DFT results

r2SCAN, for the best-conducting or the mean polarisation run on NaW2O6 (I4/mmm) finished: first plasmon energy Ep (best-conducting or mean polarisation) = 2.02 eV
r2SCAN+rVV10 run on InGaTe5 (I-4) finished: volume = 33.0 Å^3/atom
r2SCAN+rVV10 run on Ba2P2Se6 (P21/c) finished: ρ = 4.70 g cm⁻³, energy above the convex hull of competing phases = -72 meV per atom, energy of cohesion = 3.99 eV per atom
HSE06 run on calcium peroxide (C2/c) finished: theoretical direct band gap = 5.91 eV, ρ = 3.13 g cm⁻³, energy above the convex hull of competing phases = 15 meV per atom; vs measured: CaO2 (I4/mmm): density = 3.23 g/cm³
HSE06 run on P4O7S (Cm) finished: theoretical direct band gap = 5.24 eV
HSE06 run on KHgBr (P4/nmm) finished: volume = 51.4 Å^3/atom
HSE06 run on Ag3IrTa2S6 (R-3m) finished: theoretical VBM–CBM gap = 0.35 eV
DD-r2SCANH with spin-orbit coupling run on LiNbWO6 (R3) finished: theoretical VBM–CBM gap = 4.89 eV
r2SCAN run on BaNi9P5 (P63/mmc) finished: ΔHf = -0.72 eV per atom
r2SCAN run on BeThB2O6 (P21/c), spin-restricted finished: ΔHf = -3.04 eV per atom
PBEsol with the coupling to phonons run on Lu3ScPb2Te2 (R3m) finished: linear specific heat coefficient = 5.31 mJ/(mol K²)
r2SCAN run on Y2(CO3)2(SO4) (C2) finished: volume = 13.9 Å^3/atom
r2SCAN run on tungsten oxytribromide (C2/m) (remark: without LO-TO splitting) finished: top zone-centre optical mode = 464 cm-1
r2SCAN+rVV10 run on LuCd2 (P6/mmm) finished: ΔHf = -0.30 eV per atom
r2SCAN run on PdAu (P-6m2) finished: ρ = 15.51 g cm⁻³, energy above the convex hull of competing phases = 63 meV per atom, energy of cohesion = 3.81 eV per atom, total DOS at the Fermi energy = 0.57 per eV per atom
HSE06 run on Sc(CN2)F (Amm2) finished: static dielectric constant κ = 13.9
PBE run on NaAgSn2Te3 (R3m) finished: volume = 32.5 Å^3/atom
r2SCAN with spin-orbit coupling run on Cs2K4HgS3 (R3m) finished: CBM spin splitting (r2SCAN) = 333 meV, r2SCAN spin splitting at the valence band maximum = 24 meV, valley splitting energy at the top of the valence band with the r2SCAN meta-GGA = 24 meV
r2SCAN run on MgZn12 (I4/mmm) finished: volume = 15.0 Å^3/atom
r2SCAN run on Fe3ZnN (R-3m) finished: ρ = 7.38 g cm⁻³, energy above the convex hull of competing phases = 14 meV per atom, energy of cohesion = 4.11 eV per atom, total DOS at the Fermi energy = 0.59 per eV per atom
r2SCAN run on Al3Si5P2 (I-4m2) finished: volume = 20.9 Å^3/atom
HSE06 run on CsCdBr3 (P63/mmc) finished: theoretical direct band gap = 4.12 eV; vs measured: optical gap = 4.1 eV (experimental value quoted from earlier work)
Boltzmann equation in PET-MAD, on a structure that the potential relaxed and DFT didn't run on Rb2Cu2HgP2 (C2/m), temperature: 300 finished: coherence fraction κC/κL at 300 K (MLIP, BTE) = 10 %, τ_4ph⁻¹/τ_tot⁻¹ for heat-carrying phonons at T = 300 K (machine-learned potential, Boltzmann equation) = 15 %, phonon mean free path at 50% cumulative lattice thermal conductivity at 300 K (BTE, machine-learning potential) = 8.6 nm
BEEF-vdW run on YbCd3 (P63/mmc) finished: ρ = 8.25 g cm⁻³, total DOS at the Fermi energy = 0.61 per eV per atom
r2SCAN, of the electrons alone, at long wavelengths run on LiCd2BrCl4 (P3m1) finished: birefringence Δn = 0.146, optical index n = 1.773
r2SCAN, at 0 K, by one route run on NaYGeS4 (P21) finished: spontaneous polarisation = 2.7 μC cm⁻²
r2SCAN run on SrGa7 (P4/mmm) finished: ΔHf = -0.29 eV per atom
r2SCAN run on HfNbMo4 (Cmmm), spin-restricted finished: ΔHf = -0.11 eV per atom
HSE06 run on Sr2YH7 (Imm2) finished: theoretical direct band gap = 2.56 eV
vdW-DF3-opt2 run on ScTaSe2S2 (C2/m) finished: magnetic moment per atom = 0.00 μB/atom
r2SCAN+rVV10 run on LiSr2AgSb2 (P-6m2) finished: maximum eigenvalue of the hole effective-mass tensor = 0.737 mₑ, energy separation to the next band at the valence band maximum = 0.00 eV, limited DOS effective mass of electrons = 1.09 mₑ
Boltzmann equation in PET-MAD (on a structure that the potential relaxed and DFT didn't) run on Bi2Sb2Si2Se3 (P-3m1), temperature: 300 finished: phonon mean free path at 50% cumulative lattice thermal conductivity at 300 K (BTE, machine-learning potential) = 59.5 nm